{"compound": "BaY2NiO5", "space_group": "Immm", "method": "HSE06", "calculated electronic band gap [eV]": 3.7, "measured": "band gap = 2.3 eV (photoemission and inverse photoemission)"}
{"compound": "Sc5Pt2Au2", "space_group": "Cmce", "method": "r2SCAN", "calculated electronic band gap [eV]": 0.0}